formula, symmetry, case, measured, method, remark, result
RhNiPt₃CoFe₂, No. 6, "m/n superlattice, m = 2, n = 2", -, SevenNet-0 (machine-learned potential), -, bulk modulus 190 GPa
HfZr2MoC4, Cm, -, -, r2SCAN, -, mean distance from C to its 6 nearest neighbours 2.344 Å
NiPtSe₂, -, "free-standing 2D crystal, 2L, θ = 180°, Se atop Pt", -, LDA, -, density of states within about 0.2 eV of the Fermi level 0.607 states/eV per atom
Ga₂Al₂N₂PAs, No. 1, "m/n superlattice, m = 2, n = 2", -, PBEsol, -, volume 15.8 Å³ per atom
BiSbSTe₂, -, free-standing 2D crystal, -, PBE+D3, -, calculated smallest direct gap 1.130 eV
MoS₂, -, "free-standing 2D crystal, 2L, θ = 180°, S atop S", -, MS2, -, electron affinity 4.25 eV
RuPtNi2Si4, Pm, 2 + 2 superlattice, -, PBE, "doubtful: the average over energy may be far from the value at the Fermi level itself, and can even change the other way", density of states within about 0.4 eV of the Fermi level 0.328 states/eV per atom
PtPdGeSi, No. 7, "m/n superlattice, m = 2, n = 2", -, PBE, -, volume 16.0 Å³ per atom
InYCl₂, -, free-standing 2D crystal, -, LDA, doubtful, work function 4.84 eV
In₆N₂P₂SbAs, No. 156, "m/n superlattice, m = 1, n = 1", -, PET-OMat-S (machine-learned potential), -, volume 24.6 Å³ per atom
2H-CuScO2, P63/mmc, -, -, SevenNet-l3i5 (machine-learned potential), -, formation energy -2.38 eV per atom
AlInAsP, No. 25, -, -, GW (G0W0@PBE), -, calculated band gap 1.51 eV
ZrSSe, -, "free-standing 2D crystal, two monolayers in the same orientation, selenium above selenium", -, LDA, -, binding energy of the two layers 0.220 J/m²
NbTaC₂, No. 187, -, -, MS2, -, density of states within about 0.4 eV of the Fermi level 0.737 states/eV per atom
otavite (CdCO₃), No. 167, -, -, PW91, -, hole mass (harmonic mean over directions) 1.671 m_e
IrO2, -, "sheet, two layers, parallel, O over a deeper O", -, rev-vdW-DF2, -, calculated band gap 0.00 eV
rutile TiO₂, -, -, volume 10.41 Å³/atom (diffraction), rigid-ion Morse (force field), -, volume 10.5 Å³ per atom
Al₂NiCo, No. 123, -, -, PBEsol, -, magnetic moment 0.12 μB per atom
SnInAg₂, No. 13, "m/n superlattice, m = 2, n = 2", -, PBE, doubtful: it includes the strain energy of another functional's geometry, formation energy 0.07 eV per atom
GaInPAs, No. 115, "m/n superlattice, m = 2, n = 2", -, r2SCAN, -, elastic constant C33 109.2 GPa; elastic constant C44 50.09 GPa; Poisson's ratio (Hill average) 0.263; Vickers hardness (empirical estimate) 5.977 GPa; longitudinal speed of sound in a polycrystal 4.966 km/s; transverse speed of sound in a polycrystal 2.817 km/s
SnTaSrBaO₆, No. 99, "m/n superlattice, m = 1, n = 1", -, r2SCAN, -, density 7.345 g/cm³; mean distance to the nearest neighbour 2.195 Å; lattice constant a 4.113 Å; lattice constant c 8.295 Å; mean distance from Ba to its 12 nearest neighbours 2.946 Å; mean distance from Sr to its 12 nearest neighbours 2.889 Å
NiCoFe, No. 25, "m/n superlattice, m = 1, n = 1", -, EAM (force field), -, volume 11.2 Å³ per atom
MgCdSi2As4, I-4, -, -, MACE-MPA-0 (machine-learned potential), -, volume 24.4 Å³ per atom
TaO₂F, No. 123, -, -, PBE, -, formation energy -2.95 eV per atom